Calculated properties

According to DFT (LDA), MoWS2Se2 (Cm) (+1% biaxial strain in the (100) plane, other dimensions held) has a calculated smallest direct gap of 1.072 eV. In experiments on MoWS2Se2 (alloy, P63/mmc), the optical gap is 1.74 eV (nanostructure, UV-Vis absorbance).

According to PBEsol0, Ge13Si (R3m) has a calculated smallest direct gap of 1.324 eV.

According to HSE06@PBE, In3GaP4 (Cm) (+1.5% biaxial strain in the (001) plane) has a calculated smallest direct gap of 0.999 eV. As measured, In0.75Ga0.25P (P63mc) has a band gap of 1.6 eV (nanostructure, 10 K, photoluminescence assigned to band-to-band emission).

At the revPBE level, FePI (Pmn21) (+2% uniaxial strain along [010]) (remark: doubtful: the gap is so narrow that the bands may be crossed or inverted) shows a calculated smallest direct gap of 0.371 eV.

According to HSE06@PBE, GeSi9 (Cm) has a calculated smallest direct gap of 1.524 eV.

At the TASK level, Ga2InP3 (R3) (at 3 GPa) shows a calculated smallest direct gap of 1.989 eV.

According to GW (G0W0@PBE), RbCl (Pm-3m) (+3% biaxial strain in the (111) plane, other dimensions held) has a calculated smallest direct gap of 7.403 eV. Experiment gives unstrained RbCl (NaCl type, Fm-3m) a band gap of 8.2 eV.

According to TPSS, Ga3AlO6 (Cm) has a calculated smallest direct gap of 2.861 eV. When Al0.5Ga1.5O3 (alloy, monoclinic beta, C2/m) is measured, the band gap is 5.15 eV (film, XPS energy loss onset).

At the DFT-HSE06 level, ScGe2SbTe5 (P3m1) (at 2 GPa) (remark: doubtful: the step to a band edge, which was taken from another method's bands, may not hold here) shows a calculated smallest direct gap of 0.484 eV.

At the HSE06@PBE level, Ag2IBr (Amm2) shows a calculated smallest direct gap of 2.153 eV.

According to HSE06@PBE, SnS2 (I-42d) has a calculated smallest direct gap of 2.546 eV. When SnS2 (CdI2 type (C6), P-3m1) is measured, the smallest direct gap is 2.88 eV (direct transition, optical absorption).

At the DFT-PBE level, KGe2Br5 (I4/mcm) shows a calculated smallest direct gap of 2.247 eV.

At the HSE06@PBE level, Au2O3 (Fdd2) shows a calculated smallest direct gap of 2.778 eV.

At the PBE0 level, ZnCdSe2 (P-4m2) shows a calculated smallest direct gap of 2.308 eV. Measurements on ZnCdSe2 (alloy, F-43m) find a band gap of 2.1 eV (experimental value quoted from Adachi's 2009 compilation).

At the PBE+D3(BJ) level, PtTiS4 (P2/m) shows a calculated smallest direct gap of 0.355 eV.

At the DFT-HSE06 level, AlMgPO5 (P21/c) (+3.38% shear strain between [010] and [001]) shows a calculated smallest direct gap of 7.034 eV.